First-principles data

At the DFT-PBEsol level, the yttrium indium selenide YInSe2 in R-3m shows a formation energy of -1.3 eV/atom.
According to DFT-r2SCAN, the yttrium lutetium chromium oxide Y2LuCrO in P4/mmm (at 15 GPa) has a DOS within ~0.2 eV of E_F of 0.743 states/eV per atom, a near-E_F spin polarization of 0.34 % and a highest spin moment of any atom of 3.987 μ_B.
According to DFT-HSE06, the scandium iron telluride Sc5FeTe6 in P-31m has a DOS within ~0.4 eV of E_F of 0.422 states/eV per atom, a near-E_F spin polarization of -5.19 % and a highest spin moment of any atom of 2.905 μ_B.
At the DFT (LDA) level, Ru2InSn intermetallic in P4/mmm shows a lowest optical phonon frequency at Γ (imaginary shown as negative) of 92.14 cm-1.
According to DFT-HSE06, Sr2AuAs in R-3m has an electron band mass of 0.26 m_0.
At the BEEF-vdW level, La2CoGa intermetallic in R3m (remark: doubtful: it relaxed to a cell whose proportions differ from the given one's by over 8%) shows a DOS within ~0.2 eV of E_F of 1.298 states/eV per atom and an average Fermi velocity of 1.929 10⁵ m/s.
According to AM05, In5NP2As2 in R3m has an average volume per atom of 25 A^3/atom.
At the DFT-HSE06 level, BaPdAlSi2 in I4mm shows a stiffness matrix element C33 of 127.2 GPa, a stiffness matrix element C44 of 53.37 GPa, a polycrystalline Poisson's ratio ν (Hill average) of 0.248, a polycrystalline longitudinal elastic wave velocity v_l of 5.117 km s⁻¹, a transverse sound velocity v_t of the polycrystalline aggregate of 2.963 km s⁻¹ and a Debye temperature Θ_D from the average sound velocity of 357.3 K.
According to mBEEF, the aluminum iron oxide AlFeO3 in Amm2 (remark: not the ground state; doubtful) has a formation energy of -2.3 eV/atom.
According to DFT-r2SCAN, BeCu2Br2Cl2 in Fmm2 has a mean nearest-neighbour (NN) distance of bromine for a coordination number of 3 of 2.361 Å.
At the BEEF-vdW level, BaZnTe2O7 in Ama2 (at 7.5 GPa) shows a calculated electronic band gap of 1.8 eV.
At the MACE-MPA-0 (machine-learned potential) level, the calcium sulfide CaS in P63/mmc shows an average volume per atom of 24 A^3/atom. When CaS (Fm-3m) is measured, the volume is 23.03 Å³/atom (diffraction).
According to DFT-PBEsol, the hafnium oxide Hf6O in P-31m (on the lattice of Ti6O) has a mean nearest-neighbour distance of 2.096 Å and a mean distance between the Hf site and its first-shell neighbors of 2.096 Å.
According to DFT-PBEsol, the tin cadmium sulfide SnCdS2 in P-3m1 has a bulk modulus B_0 of 70 GPa.
At the SevenNet-0 (machine-learned potential) level, the titanium niobium carbide TiNb3C2 in P3m1 shows a formation energy of -0.6 eV/atom.
At the DFT-HSE06 level, the lithium thallium titanium fluoride LiTlTiF6 in P312 shows an average volume per atom of 16 A^3/atom.
At the vdW-DF-cx level, Zn3Al intermetallic in Cmmm shows an average Fermi velocity of 13.71 10⁵ m/s.
At the DFT-PBEsol level, Sr2Cu intermetallic in I4/mmm shows a bulk modulus B_0 of 21 GPa.
At the DFT-r2SCAN level, TlO3Cl in R3m shows a cell length a of 6.049 Å, a volumetric mass density of 5.588 g/cm3, a mean nearest-neighbour distance of 1.795 Å and a mean nearest-neighbour (NN) distance of chlorine for a coordination number of 3 of 1.498 Å. In the lab, it shows a = 6.061, c = 8.149 Å (KBrO3 type) and a density of 5.5 g/cm³ (trigonal).
At the TM level, ordered ZrS0.5Se0.5Te in P3m1 (+1.6% uniaxial strain along [11-20]) shows a DOS within ~0.2 eV of E_F of 0.480 states/eV per atom.
At the PET-OMat-S (machine-learned potential) level, Li2GeSTe2 in P3m1 (remark: without LO-TO splitting) shows an ω_max(Γ) of 287 cm-1.
At the DFT-HSE06 level, Ag2O3 in Fdd2 (-1% biaxial strain in the (100) plane) shows a calculated direct gap E_g,dir of 2.154 eV, an elastic strain energy of 1.463 meV atom⁻¹ and a mean in-plane stress (negative in compression) of -1.853 GPa.
At the DFT (LDA) level, Ti5Co intermetallic in Cmmm shows a DOS within ~0.2 eV of E_F of 1.384 states/eV per atom.
At the DFT-HSE06 level, the barium yttrium telluride BaYTe2 in P4/mmm (remark: doubtful: it includes the strain energy of another functional's geometry) shows a formation energy of -1.6 eV/atom.